First-principles data

| Formula | Symmetry | Case | Method | Remark | top zone-centre optical mode [1/cm] | experiment |
|---|---|---|---|---|---|---|
| SrZnPF | P4/nmm | - | DFT (PBEsol) | without LO-TO splitting | 333 | - |
| tetragonal BaO2 | I4/mmm | +2.4% biaxial strain in the (001) plane | vdW-DF2 | without LO-TO splitting | 783 | unstrained BaO2 (I4/mmm): highest zone-centre phonon = 843 cm⁻¹ (powder, Raman) |
| fluorite-type LuH2 | Fm-3m | +1.5% biaxial strain in the (001) plane | PET-MAD-S 1.6 (machine-learned potential) | without LO-TO splitting | 1222 | unstrained LuH2 (Fm-3m): highest zone-centre phonon = 1200 cm⁻¹ (powder, Raman spectroscopy) |
| loellingite FeAs<sub>2</sub> | - | uniaxial strain ∥ [100]: -1.5% | DFT (PBEsol) | without LO-TO splitting | 350 | - |
| Rb<sub>2</sub>PtC<sub>2</sub> | P-3m1 | cell parameters taken from Cs<sub>2</sub>PtC<sub>2</sub> | DFT (PBEsol) | without LO-TO splitting | 1761 | unstrained Rb2PtC2 (P-3m1): highest zone-centre phonon = 1833 cm⁻¹ (powder, Raman) |
| AuCu3-type YIn3 | Pm-3m | - | DFT (PBEsol) | without LO-TO splitting | 166 | - |
| VFe<sub>2</sub>In | Fm-3m | - | DFT (PBEsol) | without LO-TO splitting | 269 | - |
| rock-salt CaTe | Fm-3m | - | PET-OMAD-S (machine-learned potential) | without LO-TO splitting | 161 | - |
| GaBNAs | P-6m2 | - | DFT-LDA | without LO-TO splitting | 918 | - |
| purple plague (AuAl<sub>2</sub>) | Fm-3m | - | PET-OMAD-S (machine-learned potential) | without LO-TO splitting | 260 | - |
| PtCu<sub>3</sub> | Pm-3m | (111) biaxial strain, ε = -0.75% | SevenNet-l3i5 (machine-learned potential) | without LO-TO splitting | 231 | - |
| cubic perovskite CsHgF<sub>3</sub> | - | - | DFT (PBEsol) | without LO-TO splitting | 353 | - |
| NaYS<sub>2</sub> | R-3m | cell parameters taken from NaInS<sub>2</sub> | DFT (PBEsol) | without LO-TO splitting | 295 | unstrained NaYS2 (R-3m): highest zone-centre phonon = 279 cm⁻¹ (powder, Raman) |
| TlYS2 | R-3m | on the lattice of KYS2 | DFT (PBEsol) | without LO-TO splitting | 264 | - |
| HfSnS4 | I-4 | - | PET-OMAD-S (machine-learned potential) | without LO-TO splitting | 375 | - |
| LiMgAgSn | F-43m | - | DFT-LDA | without LO-TO splitting | 309 | - |